First-principles data

SrCaRu2O6 (P4/mmm), at 12 GPa by DFT (PBE) (remark: doubtful) -> magnetic moment 0.3 μB/atom
BaMnZn2 (P4/mmm), spins alternating (001) planes by DFT (PBE) -> magnetic moment 0.0 μB/atom
tetragonal KFe2As2 (#139), under uniaxial strain of +1% in the [100] direction by r2SCAN meta-GGA -> magnetic moment 0.5 μB/atom
orthorhombic RbFe2S3 (#63), +1.6% [100] uniaxial strain, lateral dimensions fixed by r2SCAN meta-GGA -> magnetic moment 0.8 μB/atom
tetragonal Sc5Ni15B (#123) by DFT (PBE) -> magnetic moment 0.0 μB/atom
hexagonal GdHgTl (#194) by DFT (PBEsol) -> magnetic moment 2.6 μB/atom
Fe4Ni (Fmmm), +2% biaxial strain in the (001) plane, other dimensions held by DFT (PBEsol) -> magnetic moment 2.0 μB/atom; vs measured: unstrained Fe0.8Ni0.2 (alloy): saturation moment per atom = 2.22 μB
trigonal VRuSi (#157), at the lattice parameters of WRuSi by r2SCAN+rVV10 -> magnetic moment 0.3 μB/atom
cubic HfCoSi (#216), (110) in-plane biaxial strain of -2.25% by DFT (PBEsol) -> magnetic moment 0.2 μB/atom
thortveitite-type Mn2P2O7 (C2/m) by r2SCAN meta-GGA -> magnetic moment 0.9 μB/atom
orthorhombic Hf2ZrV (#44) by DFT (PBEsol) -> magnetic moment 0.4 μB/atom
NdZnSbO (P4/nmm), +1.5% biaxial strain in the (001) plane by DFT-LDA -> magnetic moment 0.8 μB/atom
Fe3NiB4 (Pmn21), +0.75% biaxial strain in the (100) plane by DFT (PBEsol) -> magnetic moment 0.3 μB/atom
B2 CoTi (#221) by WC+SOC -> magnetic moment 0.4 μB/atom
rhombohedral CrCl3, -2.25% [11-20] uniaxial strain, lateral dimensions fixed by rVV10 -> magnetic moment 0.8 μB/atom; vs measured: unstrained CrCl3 (rhombohedral low-temperature phase, R-3): saturation moment per atom = 0.75 μB (in a saturating field, 2 K, magnetization)
WRe3Se2Te6 (P3m1) by DFT-LDA -> magnetic moment 0.1 μB/atom
MgCr2Se4 (Fd-3m), at 5 GPa by HSE06 hybrid DFT -> magnetic moment 0.9 μB/atom
orthorhombic Cu2CoSnS4 (#42) by PBEsol+U -> magnetic moment 0.0 μB/atom
CoAu2AgSn4 (P2/m), +1% uniaxial strain along [010] by DFT (PBEsol) -> magnetic moment 0.0 μB/atom
K2NaFeF6 (Fm-3m) by DFT (PBEsol) -> magnetic moment 0.5 μB/atom
MnSiN2 (Cm) by DFT (PBEsol) -> magnetic moment 0.0 μB/atom
tetragonal CdMnSe2 (#122) by r2SCAN meta-GGA -> magnetic moment 0.0 μB/atom
monoclinic Pd3Co2NiSi3 (#6) by vdW-DF-C09 -> magnetic moment 0.1 μB/atom
tetragonal RuCoPtCu (#99) by WC (remark: doubtful) -> magnetic moment 0.1 μB/atom
orthorhombic V2Se5 (#59) by DFT (PBE) -> magnetic moment 0.1 μB/atom
orthorhombic CrPbO4 (#65) by LAK -> magnetic moment 0.3 μB/atom
tetragonal Mn2Co2N (#123), +2% equibiaxial strain in (110), other strain components zero by DFT (PBEsol) -> magnetic moment 1.4 μB/atom
cubic MoPtMn2 (#216) by WC -> magnetic moment 1.2 μB/atom
rhombohedral Na2Mn3VO8 (#166), P = 4 GPa by DFT-LDA -> magnetic moment 0.7 μB/atom
rhombohedral AsMn2SbO6 (#160) by DFT (PBE) -> magnetic moment 0.8 μB/atom
BiVAl2O6 (R3) by DFT (PBE) -> magnetic moment 0.2 μB/atom
wolframite NiWO4, under uniaxial strain of -3.6% in the [001] direction by DFT (PBEsol) -> magnetic moment 0.3 μB/atom